DFT results

PBE+D3(BJ) run on Hf3ZrS4Se4 in No. 156, nanosheet, number of layers: 1 finished: average nearest-neighbor distance = 2.586 Å, thickness between the outermost atoms = 3.034 Å, lattice parameter a = 7.365 Å
optB88-vdW run on GeSiO4 in Pmn21, neutral Si-on-Ge antisite, 48-atom cell finished: calculated max. energy gap near EF = 2.809 eV, calculated E_gap (HOMO-LUMO) = 2.809 eV
PBE run on CsRbGa2S4 in C2 finished: compression modulus = 14 GPa
PBEsol+D3(BJ) run on LaOBiSeS, nanosheet (remark: doubtful: it includes the strain energy of another functional's geometry) finished: mixing energy relative to isostructural LaOBiS2 and LaOBiSe2 sheets = -15.30 meV per atom
LDA run on LiSn in P2/m finished: DOS within ~0.2 eV of EF = 0.290 states/eV per atom
r2SCAN run on TaCoW2 intermetallic in No. 216, V_W[0] (next to 4 Co and 4 W), supercell of 32 atoms (remark: not the ground state) finished: mean outward relaxation of the nearest neighbours around the defect = 0.030 Å, maximum host-atom displacement = 0.049 Å
r2SCAN run on HfCoNiSi2 (hafnium cobalt nickel silicide) in No. 12, Au_Co, site fraction 1/6 finished: DOS within ~0.4 eV of EF = 0.416 states/eV per atom, spin polarization near EF = -4.36 %, highest spin moment of any atom = 0.965 Bohr magnetons
r2SCAN run on LaYCl6 in P-6 finished: V/N = 25.3 Å^3/atom
PBEsol run on HgCdS2 in Cm, neutral Hg vacancy (site 2 of 3), 36-atom cell (remark: doubtful) finished: total spin magnetic moment of the cell = 0.250 Bohr magnetons, highest spin moment of any atom = 0.082 Bohr magnetons
SCAN run on Sr2Co2O5 (strontium cobalt oxide) in No. 123, V_Sr[0], 36-atom simulation cell, with respect to the elemental phases (remark: doubtful: it includes the strain energy of another functional's geometry) finished: ΔEf = 7.58 eV
MACE-MPA-0 (machine-learned potential) run on SiSSe, Bi_Se in a sheet, site fraction 1/12 finished: ΔE_sub = 1.41 eV
r2SCAN+rVV10 run on Pb2SSe in P4/mmm, (110) surface, 11.9 Å film finished: EA = 3.18 eV
HSE06+D3(BJ) run on HgZnSeTe in No. 156, (11-20) surface, thickness t = 6.5 Å finished: calculated Eg^dir = 2.142 eV
Vashishta (force field) run on α-cristobalite SiO2 in No. 92 finished: V/N = 13.5 Å^3/atom; vs observed: volume 14.11 Å³/atom (10 K, diffraction)
HSE06@PBE run on rutile ZnF2 finished: calculated Eg = 6.06 eV; vs observed: band gap 7.0 eV
PET-OMat-S (machine-learned potential) run on HfZr2N3 in P-3m1, neutral Hf vacancy, 36-atom cell, from the pure elements finished: ΔEf = 2.81 eV
PET-OMat-S (machine-learned potential) run on WMoSi4 (tungsten molybdenum silicide) in No. 11 finished: wavenumber of the lowest-lying optical phonon at the Brillouin zone centre (negative if imaginary) = 147.9 1/cm
PBEsol run on MoS2, Cl substituting for S in a sheet, 7.14% Cl finished: calculated max. energy gap near EF = 1.620 eV, calculated E_gap (HOMO-LUMO) = 0.000 eV
PBE run on Heusler Co2MnGa finished: DOS within ~0.4 eV of EF = 0.640 states/eV per atom, spin polarization near EF = 56.93 %, highest spin moment of any atom = 2.742 Bohr magnetons; vs observed: ordered moment 3 μB (L21, for Mn)
PBEsol run on SnGe3Se2S2 in No. 6 finished: V/N = 22.2 Å^3/atom
PBE run on Pd2GeSi in No. 26 finished: DOS within ~0.4 eV of EF = 0.260 states/eV per atom
PBE run on zinc-blende CdTe in F-43m, (110) surface, 7.0 Å film finished: EA = 3.82 eV; vs observed: CdTe (cubic, F-43m): electron affinity 4.28 eV
PBEsol run on Sc2InGaO6 (scandium indium gallium oxide) in No. 146, Al_Ga, site fraction 1/4 finished: lattice parameter a = 5.276 Å, c-axis lattice parameter = 14.11 Å, average nearest-neighbor distance at the 6-coordinate dopant site = 1.959 Å, change in cell volume per atom = -0.776 %
r2SCAN+rVV10 run on In2TeSe in No. 160, Bi_Se, site fraction 1/7 finished: calculated max. energy gap near EF = 0.218 eV, calculated E_gap (HOMO-LUMO) = 0.000 eV